Computed values

formula	symmetry	functional	volume per atom [A^3/atom]	experiment
CdCN2	R-3m	r²SCAN	13.2	volume 13.10 Å³/atom (diffraction)